Calculated properties

## cubic Fr₂KLaI₆ (No. 225)
HSE06 results
average volume per atom: 55.6 Å³ per atom

## Sc2TiGaC (P4/mmm)
BEEF-vdW results
average volume per atom: 16.7 Å³ per atom

## cubic Ba₂AlBiO₆ (No. 225)
r2SCAN+rVV10 results
average volume per atom: 13.3 Å³ per atom

## hexagonal ZrPtGa (No. 194)
optB88-vdW results
average volume per atom: 17.4 Å³ per atom

## tetragonal SnGeSeTe (No. 99), at a pressure of 4.5 GPa
SOGGA11 results
average volume per atom: 24.0 Å³ per atom

## monoclinic Nb₅Co (No. 10)
MACE-MPA-0 (machine-learned potential) results
average volume per atom: 16.9 Å³ per atom

## tetragonal YScO₂S (No. 99)
r2SCAN results
average volume per atom: 17.0 Å³ per atom

## orthorhombic In₃GaAs₂Sb₂ (No. 25)
PBEsol results
average volume per atom: 29.8 Å³ per atom

## orthorhombic ordered Hf₀.₇₅Ti₀.₂₅Ir (No. 44), -1.5% (100) biaxial strain
MACE-MPA-0 (machine-learned potential) results
average volume per atom: 16.7 Å³ per atom

## trigonal In₂AlP₂Sb (No. 164)
PET-MAD-S 1.6 (machine-learned potential) results
average volume per atom: 21.4 Å³ per atom

## trigonal Ga₄Al₂N₃P₃ (No. 156)
PET-OMAD-S (machine-learned potential) results
average volume per atom: 15.1 Å³ per atom

## trigonal K₃LuNb₂O₈ (No. 164)
PBEsol results
average volume per atom: 17.0 Å³ per atom

## tetragonal MgZnSn₂As₄ (No. 82)
PBEsol results
average volume per atom: 26.2 Å³ per atom

## AgNi4Sn (F-43m)
HSE06 results
average volume per atom: 13.1 Å³ per atom

## ZnInNO (Pmc21)
PBEsol results
average volume per atom: 13.6 Å³ per atom

## monoclinic Al₅N₂SbP₂ (No. 8)
WC results
average volume per atom: 17.0 Å³ per atom

## rhombohedral Cd₃Hg₂S₄Te (No. 160)
AM05 results
average volume per atom: 27.2 Å³ per atom

## C15 TaCr₂
r2SCAN results
average volume per atom: 13.6 Å³ per atom
measured: TaCr2 (P63/mmc): volume = 14.11 Å³/atom (diffraction)

## tetragonal Sr₂SiO₄ (No. 139)
r2SCAN results
average volume per atom: 12.0 Å³ per atom

## YAgF4 (P4/mmm)
LDA results
average volume per atom: 13.3 Å³ per atom

## tetragonal Nb₅VIn₂ (No. 139)
HSE06 results
average volume per atom: 18.2 Å³ per atom

## V4SiTe8 (F-43m)
r2SCAN results
remark: doubtful
average volume per atom: 26.6 Å³ per atom

## trigonal Sr₂Au (No. 164)
HSE06 results
average volume per atom: 43.2 Å³ per atom

## monoclinic Cd₂HgS₂Te (No. 8)
PBEsol results
remark: doubtful: it relaxed to a cell whose proportions differ from the given one's by over 8%
average volume per atom: 27.7 Å³ per atom

## Au2InGaO4 (Pnnm)
PET-MAD-S 1.6+D3(BJ) (machine-learned potential) results
average volume per atom: 13.2 Å³ per atom

## tetragonal SrIrNiB₂ (No. 119)
PBEsol results
average volume per atom: 14.5 Å³ per atom

## Ag2TlBSe4 (I-4)
PET-OMAD-S (machine-learned potential) results
average volume per atom: 23.3 Å³ per atom

## In2GaN3 (Imm2)
vdW-DF3-opt2 results
average volume per atom: 14.3 Å³ per atom

## tetragonal CaAuZn₂Si (No. 107), uniaxial strain ∥ [100]: -1.2%
HSE06 results
average volume per atom: 19.0 Å³ per atom

## TaRh2Ni (P4/mmm)
PBEsol results
average volume per atom: 13.5 Å³ per atom

## rhombohedral NaTi₂BiO₆ (No. 146)
LDA results
average volume per atom: 11.3 Å³ per atom

## monoclinic Zn₂Sn₂Bi₃As (No. 5)
HSE06 results
average volume per atom: 32.2 Å³ per atom